Formula & Symmetry & System & Theory & Volume [Å³/atom] & measured \\
\hline
Li$_{2}$Fe$_{3}$O$_{4}$(AsO$_{4}$) & Imm2, orthorhombic & - & r²SCAN+U & 10.1 & - \\
Th$_{2}$IrSi$_{3}$ & P6/mmm, hexagonal & - & r2SCAN meta-GGA & 20.7 & - \\
K$_{2}$NiBr$_{6}$ & Fm-3m, cubic & - & r²SCAN+rVV10 & 27.9 & - \\
K3InBr4 & R3m & - & r²SCAN+rVV10 & 34.8 & - \\
Hf$_{2}$Mn$_{3}$Si & P6$_{3}$/mmc, hexagonal & - & r2SCAN meta-GGA & 15.1 & - \\
NbTeI3 & P2/c & - & r²SCAN+rVV10 & 35.7 & - \\
Tl$_{3}$(BF$_{4}$)F$_{2}$ & P-42$_{1}$m, tetragonal & - & r2SCAN meta-GGA & 19.8 & - \\
tungsten oxytrichloride (WOCl$_{3}$) & P4$_{2}$/mnm, tetragonal & no spin & r²SCAN+rVV10 & 21.6 & - \\
Na$_{2}$Rh$_{6}$Tl$_{2}$Pb$_{3}$ & P3m1, trigonal & - & r2SCAN meta-GGA & 19.4 & - \\
FeCo$_{2}$ZnC & C2/m, monoclinic & - & r2SCAN meta-GGA & 10.8 & - \\
MgMn$_{2}$PdO$_{6}$ & Cmmm, orthorhombic & - & r²SCAN+U & 10.2 & - \\
ScNi$_{5}$ & P6/mmm, hexagonal & - & DFT (PBE) & 12.9 & volume = 12.34 Å³/atom (diffraction) \\
ZrV$_{2}$S$_{4}$ & C2/m, monoclinic & - & r²SCAN+D4 & 18.5 & - \\
P$_{2}$S$_{8}$ & P1, triclinic & - & r²SCAN+D4 & 24.3 & - \\
ordered Th$_{3}$In$_{0.5}$Al$_{0.5}$ & Fm-3m, cubic & - & r2SCAN meta-GGA & 29.6 & - \\
alpha-quartz beryllium fluoride & - & - & r2SCAN meta-GGA & 10.8 & volume = 11.21 Å³/atom (100 K, diffraction) \\
CaC2 & Immm & - & r2SCAN meta-GGA & 10.5 & CaC2 (P-1): volume = 16.32 Å³/atom (diffraction) \\
NiGeSe$_{3}$ & R-3, rhombohedral & - & r²SCAN+rVV10 & 21.1 & - \\
BaMg(SO$_{4}$)$_{2}$ & P-3, trigonal & - & r2SCAN meta-GGA & 13.5 & - \\
K$_{2}$RuNbO$_{6}$ & Imma, orthorhombic & - & r2SCAN meta-GGA & 14.3 & - \\
As & Pmmn & - & r2SCAN meta-GGA & 27.2 & As (R-3m): volume = 21.33 Å³/atom (78 K, diffraction) \\
Ac$_{2}$NiMnO$_{6}$ & P-3m1, trigonal & - & r²SCAN+U & 12.2 & - \\
Zr$_{5}$ZnGa$_{2}$ & Cmcm, orthorhombic & - & r2SCAN meta-GGA & 20.2 & - \\
BaBi$_{4}$Te$_{4}$Se$_{3}$ & P-3m1, trigonal & - & optB86b-vdW & 33.2 & - \\